wurtzite zinc oxide (space group P63mc, No. 186), at p = 2 GPa
functional: Tersoff (force field)
V/N: 11.6 Å³/atom
experiment: ZnO (P63mc) at ambient pressure: volume = 11.80 Å³/atom (diffraction)

rock-salt zirconium carbide (space group Fm-3m, No. 225), at p = 4 GPa
functional: r2SCAN
V/N: 12.9 Å³/atom
experiment: ZrC (Fm-3m) at ambient pressure: volume = 12.98 Å³/atom (298 K, diffraction)

AgRhO2 (space group R-3m, No. 166)
functional: MACE-MPA-0 (machine-learned potential)
V/N: 12.7 Å³/atom

2H-silicon carbide (space group P63mc, No. 186), biaxial ε_∥ = -1%, (10-10) plane
functional: GFN1-xTB (tight binding)
V/N: 11.1 Å³/atom
experiment: unstrained SiC (P63mc): volume = 10.34 Å³/atom (diffraction)

Hf2TiC2N (space group P-3m1, No. 164)
functional: r2SCAN
V/N: 11.5 Å³/atom

ordered Hf0.5Ti0.5C (space group P4/mmm, No. 123)
functional: LDA
V/N: 11.0 Å³/atom

BeZnS2 (space group P-4m2, No. 115)
functional: PET-OMAD-S (machine-learned potential)
V/N: 16.6 Å³/atom

KAg3Cl4 (space group Pm-3m, No. 221)
functional: PET-OMAD-S (machine-learned potential)
V/N: 22.2 Å³/atom